## Xe in Im3̄m, no. 229
GLLB-SC results
calculated band gap Eg: 10.85 eV
lab value: Xe (solid, Fm-3m): band gap = 9.3 eV (55 K)

## CsKTeSe in P3m1
HSE06 results
calculated band gap Eg: 1.55 eV

## MgIn₂SnAs₄ in C2, no. 5
CAM-B3LYP results
calculated band gap Eg: 3.06 eV

## Ag₇Pb₃ in C2/m, no. 12, pressure: 2.5 GPa
r2SCAN+SOC results
calculated band gap Eg: 0.00 eV

## C₂Br₆Zn in P2₁/c, no. 14, pressure: 2 GPa
HSE06+D3 results
calculated band gap Eg: 3.40 eV

## Cs2PdHg2Cl8 in C2/m
r2SCAN+rVV10 results
calculated band gap Eg: 2.08 eV

## Mg2Zn5S7 in R3m
MS1 results
calculated band gap Eg: 2.89 eV

## NiAs-type BaO in P6₃/mmc, no. 194, -0.8% equibiaxial strain in (112̄0)
evGW0@r2SCAN results
calculated band gap Eg: 3.93 eV
lab value: unstrained BaO (rocksalt, Fm-3m): band gap = 4.0 eV

## C₄H₅ClN₂O₄ in P2₁/c, no. 14, pressure: 3 GPa
HSE06+D3 results
calculated band gap Eg: 4.82 eV

## ordered P₂Te₁.₅S₁.₅ in Cm, no. 8, constrained to the As₄Te₃S₃ lattice
HSE06+D3(BJ) results
remark: doubtful: a control may not isolate what it is meant to, or may not be quite as described
calculated band gap Eg: 0.99 eV

## ordered Hf₀.₅Ti₀.₅Rh₃ in P4/mmm, no. 123, +2.4% equibiaxial strain in (001)
LDA results
calculated band gap Eg: 0.00 eV

## Pb5Bi2O2 in P4/mmm
LDA results
calculated band gap Eg: 0.00 eV

## Mg₄IrNiIn₂ in P6̄m2, no. 187
LDA results
calculated band gap Eg: 0.00 eV

## PdTeO3 in P21/m, -1% biaxial strain in the (001) plane
evGW0@PBEsol results
calculated band gap Eg: 1.45 eV

## TaPd₆Al in P4/mmm, no. 123, under uniaxial strain of +2% in the [001] direction, other dimensions fixed
PBEsol results
calculated band gap Eg: 0.00 eV

## In4GeS3 in I4/mmm, at 2 GPa
PBEsol+D3(BJ) results
calculated band gap Eg: 0.00 eV

## K₃NaAg₂SbBi in Pm, no. 6, ordered, space group Pm, 52% unlike pairs
MN12-SX results
remark: doubtful: a label or description may not fit the structure that was computed
calculated band gap Eg: 1.37 eV

## NaAuS₂ in Cmcm, no. 63
PBE0 results
calculated band gap Eg: 2.08 eV

## KLiCdS2 in C2/m
r2SCAN50+SOC results
calculated band gap Eg: 5.49 eV

## Ga₄Al₃NAs₆ in R3m, no. 160, constrained to the Ga₄Al₃NP₆ lattice
GW (G₀W₀@HSE06) results
calculated band gap Eg: 0.95 eV

## LaBi₂O₄Cl in P4/mmm, no. 123
PBEsol+D3(BJ)-ATM results
calculated band gap Eg: 1.14 eV
lab value: LaBi2O4Cl (P21/c): band gap = 2.79 eV (powder, optical absorption edge)

## CoV in Pm-3m
MS1 results
calculated band gap Eg: 0.00 eV

## CaTe in Pm3̄m, no. 221
HSE06 results
calculated band gap Eg: 0.41 eV
lab value: CaTe (Fm-3m): optical gap = 4.1 eV

## ZnSe in P63mc, -1.6% uniaxial strain along [11-20]
GW (G₀W₀@PBE) results
calculated band gap Eg: 2.43 eV
lab value: unstrained ZnSe (zincblende, F-43m): band gap = 2.7 eV (298 K)

## ordered Sc₀.₃₇₅Ga₀.₁₂₅Al₀.₅N in Cm, no. 8, +2% equibiaxial strain in (010)
GW (G₀W₀@r2SCAN) results
calculated band gap Eg: 4.20 eV

## Ti₂AlN MAX phase, -1.5% equibiaxial strain in (112̄0)
r2SCAN results
calculated band gap Eg: 0.00 eV
lab value: unstrained Ti2AlN (MAX phase, P63/mmc): band gap = 0 eV (a metal, no gap)

## NbMoWReSe₈ in Pmm2, no. 25, biaxially strained by +1.5% in the (010) plane, cell otherwise fixed
HSE12 results
calculated band gap Eg: 0.00 eV

## Gd2NiZn3 in Pmm2
PBEsol results
calculated band gap Eg: 0.00 eV

## MgZr₄N₅ in I4/m, no. 87
MS0 results
calculated band gap Eg: 0.00 eV

## AgSeO₂F in P2₁/m, no. 11
HSE06 results
calculated band gap Eg: 3.52 eV

## CsRbPtH₄ in I4̄m2, no. 119
mBJ results
calculated band gap Eg: 3.62 eV

## MgIr₂Ga₂ in P4/mbm, no. 127, pressure: 6 GPa
OFR2 results
calculated band gap Eg: 0.00 eV